Computed values

According to GGA-PBEsol, a neutral Ag-on-Au antisite (next to 3 Ag, 7 Au and 2 Pt) in PtAu4Ag in Cmc21 (36-atom cell) has a density of states within about 0.4 eV of the Fermi energy of 0.358 states/eV per atom.

At the BEEF-vdW level, the (11-20) surface of ScZnIn in P63mc (6.7 Å film) shows a density of states within about 0.2 eV of the Fermi energy of 0.945 states/eV per atom.

At the SG4 level, the (11-20) surface of KCd2Zn2As3 in R-3m, rhombohedral (d_slab = 6.3 Å) shows a CBM depth below vacuum of 3.6 eV.

According to MACE-MPA-0 (machine-learned potential), Pb2Ti3O8 in C2/m has a volume per atom of 14 Å³/atom.

At the SOGGA level, copper metasilicate (CuSiO3) in Pmma, orthorhombic (remark: not the ground state) shows a theoretical energy band gap of 0.3 eV. In the lab, CuSiO3 (dehydrated dioptase, R-3) shows a band gap of 3.52 eV (powder, 300 K, UV-VIS reflectance).

At the MACE-MPA-0 (machine-learned potential) level, neutral antisite Co on the Sc sublattice in ScHfIrCo in F-43m, cubic (pure-element reservoirs, 32-atom supercell) shows a defect formation enthalpy ΔHf of 2.3 eV.

According to PET-MAD-S 1.6 (machine-learned potential), Hf2TiN in Immm, orthorhombic (remark: without LO-TO splitting) has a highest optical phonon frequency at Γ of 634 1/cm.

At the HSE level, W4Se2STe5 in Cm, monoclinic (remark: doubtful: it includes the strain energy of another functional's geometry) shows a mixing energy relative to W4Se3Te5 and W4S3Te5 in the Cm structure of 1.684 meV atom⁻¹.

According to r²SCAN, the (001) surface of Ca2NbN3 in C2/c (10.5 Å film) has a specific surface energy of 1.5 J/m².

According to r²SCAN, the (110) surface of La5InSe4 in I4/m, tetragonal (d_slab = 13.7 Å) has a density of states within about 0.2 eV of the Fermi energy of 0.448 states/eV per atom.

At the r2SCAN+rVV10+SOC level, the (001) surface of TlAt in Fm-3m (7.0 Å film) shows a CBM depth below vacuum of 3.0 eV.

At the r²SCAN level, substitutional Co on the Ni site in Zr2NiAl8 in P4/mmm, tetragonal (1 of 4 replaced) shows a density of states within about 0.4 eV of the Fermi energy of 0.348 states/eV per atom.